With r2SCAN meta-GGA, we obtain for orthorhombic ZnGeN2 (Pna21) (-2% uniaxial strain along [100]) a volume per atom of 11.2 Å³/atom. In the lab, unstrained ZnGeN2 (Pna21) shows a volume of 11.40 Å³/atom (diffraction).
With r2SCAN meta-GGA, we obtain for Pb5Si2C (Cmm2, #35) a volume per atom of 27.3 Å³/atom.
With optB88-vdW, we obtain for CaTiIr2Ge (I-4m2, #119) a volume per atom of 18.9 Å³/atom.
With DFT-LDA, we obtain for Zn2OSe (P3m1, #156) (1 GPa) a volume per atom of 15.9 Å³/atom.
With r2SCAN meta-GGA, we obtain for LiInSb (P-3m1, #164) a volume per atom of 27.7 Å³/atom.
Calculations on mercury telluride (P4_2/mnm, #136) ((001) plane strained biaxially by +1.5%) with DFT-LDA yield a volume per atom of 36.0 Å³/atom. Measurements on unstrained HgTe (F-43m) find a volume of 33.85 Å³/atom (diffraction).
Calculations on Cs2La2ZnCdS6 (Amm2, #38) with PET-OMat-S+D3(BJ) (machine-learned potential) yield a volume per atom of 29.7 Å³/atom.
Calculations on Cs2SrF4 (I4/mmm, #139) (2 GPa) with DFT (PBEsol) yield a volume per atom of 22.2 Å³/atom.